First-principles data

monoclinic HfSnS3O (space group Cm), +1.2% uniaxial strain along [010] by HSE06@PBE => calculated minimum direct energy gap 1.454 eV
WS2, sheet, +1% biaxial strain in its plane by PBEsol => calculated minimum direct energy gap 1.800 eV
zircon-type YAsO4, +0.8% uniaxial strain along [100] by PBE => calculated minimum direct energy gap 3.664 eV
tetragonal Pb2ZrSnO6 (space group I4/m) by r²SCAN => calculated minimum direct energy gap 2.869 eV
HfGeO4 (space group Cmmm), -2.4% biaxial strain in the (010) plane, other dimensions held by PBE => calculated minimum direct energy gap 2.046 eV
W2MoSi6 (space group C222), -1% uniaxial strain along [001] by HSE06 => calculated minimum direct energy gap 0.939 eV
GeSi2O6 (space group C222) by PBE0 => calculated minimum direct energy gap 7.146 eV
hexagonal BiTeCl (space group P63mc) by HSEsol => calculated minimum direct energy gap 1.772 eV; vs experiment: band gap = 0.7 eV (polar hexagonal layered, optical spectroscopy)
orthorhombic AsP (space group Cmc21) by HSE06@PBE (remark: doubtful: the gap is so narrow that the bands may be crossed or inverted) => calculated minimum direct energy gap 0.153 eV; vs experiment: AsP (alloy, Cmce): band gap = 0.23 eV (FTIR absorption)
t-HfO2 by PBE => calculated minimum direct energy gap 4.756 eV; vs experiment: HfO2 (phase not stated): smallest direct gap = 5.9 eV
monoclinic TaNbSb2O10 (space group Pm) by HSE06 => calculated minimum direct energy gap 3.753 eV
CaSrZr2O6 (space group Cmmm) by HSE06@PBE => calculated minimum direct energy gap 5.267 eV
monoclinic HfZr2TiO8 (space group P2) by B3LYP => calculated minimum direct energy gap 4.780 eV
tetragonal Sc2O2Se (space group I4/mmm) by PBE => calculated minimum direct energy gap 2.007 eV
In2SeS, sheet by HSE06@PBE => calculated minimum direct energy gap 2.699 eV
tetragonal SrPbF4 (space group P4/mmm) by PBEsol => calculated minimum direct energy gap 4.786 eV
orthorhombic BaSrZr2O6 (space group Amm2) by HSE06 => calculated minimum direct energy gap 5.178 eV
tetragonal BaSrHf2O6 (space group P4/mmm), +0.8% biaxial strain in the (110) plane by PBEsol => calculated minimum direct energy gap 3.734 eV
hexagonal ZrSiC2 (space group P63mc), on the lattice of TiSiC2 by HSE06 => calculated minimum direct energy gap 0.958 eV
monoclinic Al4P3As (space group Cm), on the lattice of Ga4P3As by PW91 => calculated minimum direct energy gap 1.750 eV
In3GaTe2Se2 (space group F222), +2% uniaxial strain along [001] by HSE06 => calculated minimum direct energy gap 0.427 eV
monoclinic SnGe3Se3Te (space group Pm), +1.5% uniaxial strain along [010] by rev-vdW-DF2 => calculated minimum direct energy gap 0.576 eV
orthorhombic SnSi3 (space group Pmn21), +5.4% shear strain between [010] and [100] by HSE06 => calculated minimum direct energy gap 0.740 eV
monoclinic GaAlSe3 (space group Cm) by PBE => calculated minimum direct energy gap 0.891 eV